Simulation summary

Crystal	Space group	System	lab value	Functional	Remark	Calculated energy band gap [eV]
CoNi3Si4	Pm	+3% uniaxial strain along [010], other dimensions held	-	DFT-PBEsol	-	0.00
titanium orthosilicate	C2	on the lattice of SnSiO4	-	PBEsol0	-	6.40
TaVSe5	I4mm	at 4.5 GPa	-	PW91	-	0.00
LiAgF2	I-42d	-	-	PBE+D3(BJ)	-	1.34
hexagonal Ge2Sb2Te5	P-3m1	-	optical gap 0.5 eV (hexagonal)	rev-vdW-DF2	doubtful: the k-points may have missed a band edge, or a crossing of bands	0.25
ordered GaP0.25As0.75	I-42m	-3% biaxial strain in the (001) plane	GaP0.25As0.75 (alloy, F-43m): band gap 1.72 eV (film, photoluminescence)	DFT-PBE	-	0.63
InGa2AlSe4	P3m1	-1% biaxial strain in the (0001) plane	-	HSE06@PBE	-	1.57
gallium(II) selenide	-	two-dimensional crystal, on the lattice of GaS	-	HSE06@PBE	-	2.83
Zr2WTiSi4	Pm	-1.6% uniaxial strain along [100]	-	DFT (LDA)	-	0.00
Pt2SSe3	P3m1	-	-	HSEsol	-	0.00
ordered Ge0.3Si0.7	Cm	+3% shear strain between [001] and [010]	Ge0.3Si0.7 (alloy, amorphous): optical gap 1.55 eV (film, hydrogenated (a-Si1-xGex:H), glow discharge)	PBE0@PBE	-	1.40
ordered Cs0.5K0.5Br0.5I0.5	P4mm	+2% biaxial strain in the (100) plane	-	HSE06@PBE	-	4.94
tungsten hexachloride	Im-3m	+0.5% biaxial strain in the (001) plane	-	r2SCAN+rVV10	-	2.11
AgAuCu2Sn4	P3m1	-	-	DFT-PBE	-	0.00
bismuth antimonide	R3m	+1.5% biaxial strain in the (11-20) plane	-	DFT-PBE	-	0.00
InAlO3	R3m	-1.5% biaxial strain in the (10-10) plane	-	DFT (LDA)	-	2.00